First-principles data

According to DFT-LDA, Sr2FeH6 (Fm-3m) has a volume of 10.7 Å³ per atom.
According to r2SCAN+D3(BJ), HgGa4P4Se (R3m) has a volume of 21.4 Å³ per atom.
According to AM05, Fr3HCl2 (P-3m1) has a volume of 42.6 Å³ per atom.
At the GGA-PBEsol level, Nb6RuAlC4 (P-6m2) shows a volume of 13.0 Å³ per atom.
At the HSE06 hybrid DFT level, orthorhombic sodium tetrafluoroborate (pressure: 3 GPa) shows a volume of 11.2 Å³ per atom. As measured, NaBF4 (Cmcm) at ambient pressure has a volume of 12.11 Å³/atom (diffraction).
At the GGA-PBEsol level, CoPdPt2Ni4Ge2Si2 (I4mm) shows a volume of 12.5 Å³ per atom.
At the GGA-PBEsol level, Hf4PbGe (I422) shows a volume of 20.7 Å³ per atom.
At the SevenNet-l3i5 (machine-learned potential) level, CuNiO2 (C2/m) shows a volume of 10.0 Å³ per atom.
According to SOGGA, B1 scandium monosulfide has a volume of 16.9 Å³ per atom. Experiment gives it a volume of 17.23 Å³/atom (diffraction).
At the HSE12s level, Ga4AlP2BiSb2 (Cm) shows a volume of 25.6 Å³ per atom.
According to HSE06 hybrid DFT, Ti6MoAlC4 (P-6m2) has a volume of 12.4 Å³ per atom.
At the GGA-PBEsol level, YNi2Si2 (I4/mmm) ((110) biaxial strain, ε = +1%) shows a volume of 14.7 Å³ per atom. Experiment gives unstrained YNi2Si2 (I4/mmm) a volume of 14.97 Å³/atom (diffraction).